Simulation summary

crystal	space group	case	method	remark	volume [Å³/atom]	measured
CuAgIrCo	Pmm2	-	SevenNet-0 (machine-learned potential)	-	13.8	-
SrNiSe3	P63mc	-	OFR2	-	22.3	-
Ga$_{2}$SeS	R3m	+2% (0001) biaxial strain	PET-OMat-S+D3(BJ) (machine-learned potential)	-	23.7	-
SnWTa$_{2}$S$_{8}$	Cm	at 4 gigapascals	r2SCAN+D3(BJ)	-	18.5	-
NbBiPb$_{2}$O$_{6}$	C2/m	-	PBEsol	-	14.8	-
Au2Ag3	R-3m	-	PBEsol	-	16.7	-
SrHfO3	P63mc	at 15 GPa	r2SCAN	-	13.6	-
PtCo$_{3}$Fe$_{3}$Mn	P4mm	-	PBEsol	not the ground state	11.6	-
Sn$_{5}$NiU	P4/mmm	-	r2SCAN	-	23.5	-
Al$_{4}$GaN$_{2}$As$_{3}$	I$\bar{4}$m2	-	r2SCAN	-	16.8	-
InScS$_{2}$	R3m	at 2 gigapascals	PBEsol	-	20.7	-
Mn23C6	Fm-3m	at 1.5 GPa	CHGNet 0.3.0 (machine-learned potential)	-	9.7	Mn23C6 (Fm-3m) at ambient pressure: volume 10.25 Å³/atom (298 K, diffraction)
21H-silicon carbide	-	-	PBEsol	-	10.3	SiC (27-layer polytype, R3m): volume 10.34 Å³/atom (diffraction)
Pd3Ga	Pm-3m	-	WC	-	14.5	-
beta-manganese monoboride	-	-	PBEsol	-	8.1	volume 8.59 Å³/atom (300 K, diffraction)
InIr$_{2}$B	Cmcm	-	r2SCAN	-	13.8	-